According to DFT-r2SCAN, AlFe₄GeSi₄ in P4/mmm, no. 123 has a magnetic moment per atom of 0.0 μ_B/atom.

According to r2SCAN+U, CoMgO₃ in P1̄, no. 2 has a maximum local magnetic moment of 0.93 Bohr magnetons, a spontaneous magnetization of 0.00 T and an energetic preference for ferromagnetism over the lowest-lying alternative ordering of -8 meV per magnetic atom.

According to the RPA on formation and cohesion (on r2SCAN's orbitals), PtSe in P4₂/mmc, no. 131 has an energy of formation from the elements within the RPA of -0.32 eV atom⁻¹ and an E_coh (RPA) of 4.30 eV atom⁻¹.

At the DFT-r2SCAN level, Fe3Al3Ge4 in Im-3m shows an atomic volume of 15 Å³/atom.

At the DFT-r2SCAN level, In2SiO5 in C2/c shows a formation energy per atom of -2.3 eV atom⁻¹.

At the DFT-r2SCAN level, m-ZrO₂ shows a bulk modulus B_0 of 189 GPa. In experiments on it, the bulk modulus is 159 GPa (powder, 298 K, synchrotron X-ray diffraction under hydrostatic pressure).

According to r2SCAN+rVV10, WNb₇Ti₂Se₁₆ in P6̄m2, no. 187 has a calculated energy gap of 0.0 eV.

According to diffusion Monte Carlo on cohesion (with LDA's fixed nodes, against r2SCAN), beta-B₂O₃ has a diffusion Monte Carlo correction to the cohesive energy of 0.00 eV atom⁻¹.

According to DFT-r2SCAN, MnCoGa2 in P4/mmm has an atomic volume of 13 Å³/atom. Measurements on MnCoGa2 (Fm-3m) find a volume of 12.47 Å³/atom (diffraction).

At the PBEsol+U+V level, Os₂MgO₆ in P321, no. 150 (element: Os) shows a mean linear-response U of 4.75 eV, an average metal–ligand intersite Hubbard V from linear response of 1.30 eV and a PBEsol+U+V d-orbital weight at the VBM of 28 %.

According to PET-MAD, harmonic, on a structure that the potential relaxed and DFT didn't, HfSi2N4 in C2/c has a frequency of the softest zone-centre optic mode with a machine-learning interatomic potential (negative when imaginary) of 30 cm⁻¹, a ML-potential frequency of the top Gamma-point phonon excluding the LO shift of 972 cm⁻¹, a lowest vibrational wavenumber among modes that double the unit cell (machine-learned force field, negative when imaginary) of 10 cm⁻¹, an imaginary soft-mode frequency from an ML potential (most negative value, 0 if none) of 0 cm⁻¹, a highest phonon frequency from a machine-learned interatomic potential of 1020 cm⁻¹ and an average phonon frequency from a machine-learning interatomic potential of 522 cm⁻¹.

According to the RPA on formation and cohesion (on r2SCAN's orbitals), PbSr₃Se₄ in Pm3̄m, no. 221 has an energy of formation from the elements within the RPA of -1.94 eV atom⁻¹ and an E_coh (RPA) of 4.07 eV atom⁻¹.

According to AFQMC on cohesion (with the RPA's size correction), CdBaPF in P4/nmm, no. 129 has an atomisation energy per atom calculated with AFQMC of 3.84 eV atom⁻¹ and a fraction of the cohesive energy due to electron correlation of 37 %.

According to r2SCAN+U, BaCu2O3 in Fddd has a calculated direct band gap of 1.56 eV.

According to r2SCAN+U, LaMnAlO4 in Pnma has an atomic volume of 14 Å³/atom.

According to r2SCAN+rVV10, V₂HgO₆ in Pbcn, no. 60 has a formation energy per atom of -2.1 eV atom⁻¹.

At the DFT-r2SCAN level, spinel Sc₂FeS₄ shows a maximum local magnetic moment of 3.35 Bohr magnetons, a spontaneous magnetization of 0.00 T and an energetic preference for ferromagnetism over the lowest-lying alternative ordering of -3 meV per magnetic atom.

According to r2SCAN+rVV10, W₃Se₅S₅ in P1, no. 1 has an atomic volume of 23 Å³/atom.

According to r2SCAN+rVV10, NbCrYO₇ in R3̄, no. 148 has a crystal density of 4.46 g/cc, a ΔE vs. competing phases of 83 meV per atom and a cohesive energy per atom of 6.21 eV atom⁻¹.

At the DFT-r2SCAN level, Ba3InGaP4 in P212121 (no spin) shows a calculated energy gap of 1.2 eV.

According to r2SCAN+rVV10, SnCdAs₂ in Pna2₁, no. 33 has a crystal density of 5.65 g/cc, a ΔE vs. competing phases of 8 meV per atom and a cohesive energy per atom of 2.90 eV atom⁻¹. As measured, SnCdAs2 (chalcopyrite, I-42d) has a density of 5.716 g/cm³ (298 K, X-ray).

According to DFT-HSE06, MoFeCsO₅ in P2₁, no. 4 has a calculated direct band gap of 4.25 eV, a crystal density of 3.29 g/cc and a ΔE vs. competing phases of 20 meV per atom.

According to DFT-r2SCAN, NaNbN2 in R-3m has a crystal density of 5.02 g/cc, a ΔE vs. competing phases of 12 meV per atom and a cohesive energy per atom of 5.26 eV atom⁻¹.

According to DFT-HSE06, Ta₂Pb₂O₇ in Cmc2₁, no. 36 has a calculated direct band gap of 4.20 eV and a calculated E_g^SOC of 3.87 eV.

At the r2SCAN+rVV10 level, HfMn₂Se₄ in C2/c, no. 15 shows a formation energy per atom of -1.1 eV atom⁻¹.

According to r2SCAN+rVV10, TeSeO in P2₁, no. 4 has a crystal density of 5.55 g/cc and a ΔE vs. competing phases of 23 meV per atom.

At the DFT-r2SCAN level, Cr3CAs in Cmcm shows a maximum local magnetic moment of 2.53 Bohr magnetons, a spontaneous magnetization of 0.55 T, an absolute value of the spin polarization at E_F of 79 % and an energetic preference for ferromagnetism over the lowest-lying alternative ordering of -149 meV per magnetic atom.

At the DFT-r2SCAN level, Mo₂Ti₂ZrN₅ in R3̄m, no. 166 shows a bulk modulus B_0 of 303 GPa.

According to DFT-r2SCAN, Co4Sn in R-3m has a G of 63 GPa and an elastic modulus (E) of 166 GPa.

According to DFT-r2SCAN, Y4O5 in P-3m1 has an atomic volume of 16 Å³/atom.

According to DFT-r2SCAN, Co₃Fe₅ in P4/mbm, no. 127 has a crystal density of 8.31 g/cc, a ΔE vs. competing phases of -1 meV per atom, a cohesive energy per atom of 4.87 eV atom⁻¹ and a density of states at the Fermi level of 0.25 per eV per atom.

At the DFT-r2SCAN level, the Ir₂CrTi (110) surface in I4/mmm, no. 139 shows a γ_surf of 2.7 J/m2.